Simulation summary

monoclinic PtIr2TiSi4 (space group Pm) (-3% uniaxial strain along [010]) was studied in PBEsol, where its average volume per atom equals 15 Å³/atom.
Within GFN1-xTB (tight binding), trigonal Ti2WNbSe8 (space group P3m1) (at 6 GPa) is found to have an average volume per atom of 17 Å³/atom.
Within r2SCAN, orthorhombic Ti2CaSrO6 (space group Cmmm) (-2% biaxial strain in the (001) plane) is found to have an average volume per atom of 11 Å³/atom.
Within PBEsol, HfRu3Nb2N6 (space group P3m1) is found to have an average volume per atom of 10 Å³/atom.
trigonal RuTaN2 (space group P3m1) was studied in PET-MAD-S 1.6 (machine-learned potential), where its average volume per atom equals 12 Å³/atom.
Within PBE, orthorhombic NiFe2VP2 (space group Pmc21) is found to have an average volume per atom of 12 Å³/atom.
rhombohedral Ga3Al2N3Sb2 (space group R3m) was studied in LDA, where its average volume per atom equals 17 Å³/atom.
When unstrained C (Fd-3m) is measured, the volume is 5.67 Å³/atom (303 K, diffraction). Within r2SCAN, cubic C (space group Fd-3m) (+1% biaxial strain in the (110) plane) is found to have an average volume per atom of 6 Å³/atom.
Within Stillinger-Weber (force field), trigonal ZnCd5S3Se3 (space group P3m1) is found to have an average volume per atom of 25 Å³/atom.
Within PBE+D3, P2Se3 (space group P21/c) is found to have an average volume per atom of 26 Å³/atom.
Measurements on NbNaO3 (Pbcm) find a volume of 11.88 Å³/atom (diffraction). Within SevenNet-0 (machine-learned potential), T1-phase NbNaO3 (space group Cmcm) is found to have an average volume per atom of 12 Å³/atom.
Within r2SCAN, orthorhombic SnGeSiCO8 (space group Imm2) is found to have an average volume per atom of 12 Å³/atom.